Task: estimate the GGA-PBEsol result for Sc3Ga2N5 (C2/m).
Answer: lattice constant a 10.29 Å, lattice constant b 3.109 Å and lattice constant c 7.540 Å

Task: estimate the GGA-PBE result for TiSi4C5 (Imm2, No. 44).
Answer: lattice constant a 3.129 Å, lattice constant b 15.86 Å, lattice constant c 4.445 Å, density 3.317 g/cm³, mean distance to the nearest neighbour 1.907 Å and mean distance from Ti to its 4 nearest neighbours 2.032 Å

As measured, InAu3 (Pmmn) has a = 4.746, b = 5.864, c = 5.168 Å (X-ray diffraction, on the paper's own axes).
Q: What does DFT-LDA give for InAu3 (Pmmn, No. 59)?
A: The lattice constant a is 4.678 Å, the lattice constant b is 5.871 Å, the lattice constant c is 5.114 Å, the density is 16.69 g/cm³, the mean distance to the nearest neighbour is 2.884 Å and the shortest distance between two atoms is 2.881 Å.

Q: What does GGA-PBE give for a tin-for-aluminum substitution (Sn_Al) in AlGa2ScN4 (P-42m, No. 111) (substitution level 1/4)?
A: The lattice constant a is 4.671 Å, the lattice constant c is 4.613 Å, the mean distance from the doped site to its 4 nearest neighbours is 2.143 Å and the change in volume per atom is 3.390 %.

Experiment gives unstrained Li3P (Na3As type, P63/mmc) a = 4.273 Å.
Q: What does GGA-PBEsol give for Na3As-type Li3P (+2% biaxial strain in the (0001) plane)?
A: The lattice constant a is 4.314 Å and the lattice constant c is 7.496 Å.

Q: What does GGA-PBEsol give for a vanadium-for-titanium substitution in TiSrO3 (R3m, No. 160) (25% V doping)?
A: The lattice constant a is 5.479 Å, the lattice constant c is 6.710 Å, the mean distance from the doped site to its 6 nearest neighbours is 1.905 Å and the change in volume per atom is -1.653 %.

Task: estimate the GGA-PBEsol result for a gold-for-nickel substitution (Au_Ni) in MgNi (Pm-3m, No. 221) (substitution level 1/16).
Answer: lattice constant a 3.027 Å, mean distance from the doped site to its 8 nearest neighbours 2.686 Å and change in volume per atom 1.846 %

Task: estimate the DFT-LDA result for Mg4SeTe3 (P3m1, No. 156) (-1% biaxial strain in the (0001) plane, indexed on the ordered cell).
Answer: lattice constant a 4.388 Å and lattice constant c 14.53 Å

Task: estimate the GGA-PBEsol result for an indium-for-cadmium substitution (In_Cd) in CdTe (I-4m2, No. 119) (1-in-16 doping, with +0.75% equibiaxial strain parallel to (001)).
Answer: lattice constant a 4.628 Å, lattice constant c 6.472 Å, mean distance from the doped site to its 4 nearest neighbours 2.913 Å and change in volume per atom 0.993 %

Q: What does GGA-PBE give for a (001) film of ZrO2 (about 14 Å thick)?
A: The lattice constant a is 4.032 Å, the mean distance to the nearest neighbour is 2.084 Å and the height between the outermost atoms is 11.80 Å.

Task: estimate the PBE+D3(BJ) result for an arsenic-for-selenium substitution (As_Se) (site 2 of 3) in Ga4Se3S (P3m1, No. 156) (substitution level 1/12).
Answer: lattice constant a 3.759 Å, lattice constant c 15.57 Å, mean distance from the doped site to its 3 nearest neighbours 2.413 Å and change in volume per atom -0.981 %

Task: estimate the GGA-PBEsol result for an aluminum-for-germanium substitution (Al_Ge) (next to 1 Ge and 3 Si) in Ge3Si (P6_3mc, No. 186) (4.17% Al doping, -1.6% biaxial strain in the (0001) plane).
Answer: lattice constant a 3.903 Å, lattice constant c 13.15 Å, mean distance from the doped site to its 4 nearest neighbours 2.414 Å and change in volume per atom 0.537 %

Q: What does r2SCAN meta-GGA give for an aluminum-for-gallium substitution (Al_Ga) in chalcopyrite GaLiTe2 (I-42d, No. 122) (substitution level 1/10)?
A: The lattice constant a is 6.373 Å, the lattice constant c is 11.83 Å, the mean distance from the doped site to its 4 nearest neighbours is 2.628 Å and the change in volume per atom is 0.018 %.

Measurements on Ni2CaAs2 (I4/mmm) find a = 4.053, c = 9.9 Å.
Q: What does GGA-PBE give for Ni2CaAs2 (I4/mmm, No. 139)?
A: The lattice constant a is 4.103 Å, the lattice constant c is 10.02 Å, the density is 6.049 g/cm³, the mean distance to the nearest neighbour is 2.533 Å and the shortest distance between two atoms is 2.370 Å.

Q: What does r2SCAN meta-GGA give for a two-dimensional (2D) nanosheet of Ga2InSe2S?
A: The lattice constant a is 3.797 Å, the lattice constant b is 19.76 Å, the mean distance to the nearest neighbour is 2.432 Å, the height between the outermost atoms is 5.187 Å and the mean distance from Ga to its 4 nearest neighbours is 2.439 Å.

Q: What does GGA-PBE give for a sulfur-for-nitrogen substitution (S_N) (site 4 of 8) in GeSi2N4 (Pm, No. 6) (substitution level 1/16)?
A: The lattice constant a is 7.891 Å, the lattice constant b is 3.029 Å, the lattice constant c is 8.071 Å, the mean distance from the doped site to its 3 nearest neighbours is 2.202 Å and the change in volume per atom is 4.406 %.

Task: estimate the r2SCAN meta-GGA result for a vanadium-for-tin substitution (site 2 of 3) in Sn3HfO8 (Pmmm, No. 47) (substitution level 1/6).
Answer: lattice constant a 3.182 Å, lattice constant b 6.695 Å, lattice constant c 6.722 Å, mean distance from the doped site to its 6 nearest neighbours 1.970 Å and change in volume per atom -2.397 %

Q: What does r2SCAN meta-GGA give for In substituting for Mg in MgZnO2 (P3m1) (1 in 9)?
A: The lattice constant a is 3.286 Å, the lattice constant c is 5.179 Å, the mean distance from the doped site to its 4 nearest neighbours is 2.094 Å and the change in volume per atom is 2.528 %.

Task: estimate the r2SCAN meta-GGA result for an indium-for-zinc substitution (In_Zn) in ZnCuO2 (R3m, No. 160) (14.3% In doping).
Answer: lattice constant a 3.227 Å, lattice constant c 15.81 Å, mean distance from the doped site to its 4 nearest neighbours 2.068 Å and change in volume per atom 2.748 %

Q: What does GGA-PBEsol give for a carbon-for-nitrogen substitution (C_N) (next to 3 Cr and 3 W) in CrMoW2N4 (Cm, No. 8) (substitution level 1/12)?
A: The lattice constant a is 7.374 Å, the lattice constant b is 2.827 Å, the lattice constant c is 7.403 Å, the mean distance from the doped site to its 6 nearest neighbours is 2.102 Å and the change in volume per atom is -0.099 %.

Q: What does GGA-PBEsol give for Ge3Si3N8 (Pm, No. 6)?
A: The lattice constant a is 7.822 Å, the lattice constant b is 2.996 Å, the lattice constant c is 7.847 Å and the β of the conventional cell is 119.9 °.

Task: estimate the GGA-PBE result for Ag2KPS4 (I222, No. 23).
Answer: lattice constant a 6.612 Å, lattice constant b 6.614 Å, lattice constant c 8.571 Å, density 3.669 g/cm³, mean distance to the nearest neighbour 2.345 Å and mean distance from P to its 4 nearest neighbours 2.069 Å

Task: estimate the GGA-PBEsol result for Al2Ga2InN5 (R3m, No. 160).
Answer: lattice constant a 3.208 Å and lattice constant c 39.67 Å

Task: estimate the rVV10 result for an aluminum-for-germanium substitution (Al_Ge) in Sc2Ge2Te5 (P-3m1, No. 164) (substitution level 1/8).
Answer: lattice constant a 4.222 Å, lattice constant c 17.26 Å, mean distance from the doped site to its 6 nearest neighbours 2.977 Å and change in volume per atom -0.506 %